According to rVV10, SnGeTe2 (Pm) has a volume per atom of 31.7 Å³/atom. At the DFT (PBE) level, a two-dimensional structure of BiSbS₃ (remark: doubtful) shows a conduction band minimum below the vacuum level of 5.34 eV. At the DFT (LDA) level, GeSb (#194) shows a formation energy per atom of 0.13 eV/atom. According to DFT (PBEsol), hafnium zirconium titanium oxide (HfZr₂TiO₈) (#111) (-1.5% uniaxial deformation along [001]) has a strain energy per atom of 2.703 meV atom⁻¹ and a stress along the uniaxial loading direction (positive for tension) of -5.186 GPa. At the PET-MAD-S 1.6 (machine-learned potential) level, HfSi₂C₃ (#156) shows a shear modulus (VRH average) of 75.02 GPa, a polycrystalline Young's modulus (Hill) of 198.0 GPa, a C11 of 357.2 GPa, a C12 of 93.15 GPa, a C13 of 88.39 GPa and a C33 of 396.0 GPa. At the PBE+D3(BJ) level, hafnium zirconium tantalum selenide (HfZr₂TaSe₈) (#10) (-1.2% uniaxial deformation along [001]) shows a volume per atom of 23.0 Å³/atom. At the PET-OMAD-S (machine-learned potential) level, Zr₂CS MAX phase ((112̄0) in-plane biaxial strain of -1.2%) shows a volume per atom of 14.8 Å³/atom. As measured, unstrained Zr2CS (P63/mmc) has a volume of 15.12 Å³/atom (diffraction). At the mBJ level, zirconium hafnium platinum selenide (ZrHfPtSe₆) (#146) shows a hole effective mass mh* harmonically averaged over directions of 0.383 m_e. At the DFT (PBE) level, beta-Ni3Sb (Fm-3m) shows a ρ_calc of 9.472 g/cm3, a mean nearest-neighbor separation of 2.569 Å, a lattice parameter a of 5.933 Å and a ⟨d⟩ from the Sb site to its 8 NNs of 2.569 Å. When it is measured, a = 6.05 Å (cubic). At the DFT (PBE) level, tantalum niobium phosphide (Ta₃Nb₅P₈) (#156) shows a mean density of states in a window of roughly ±0.4 eV centred on EF of 0.275 states/eV per atom. According to mBJ, HLuO₂ (#31) has a calculated band gap Eg of 6.60 eV. At the PET-OMat-S+D3(BJ) (machine-learned potential) level, SbB₅N₆ (#38) (remark: without LO-TO splitting) shows a highest phonon wavenumber at q = 0 (without LO–TO splitting) of 1570 1/cm.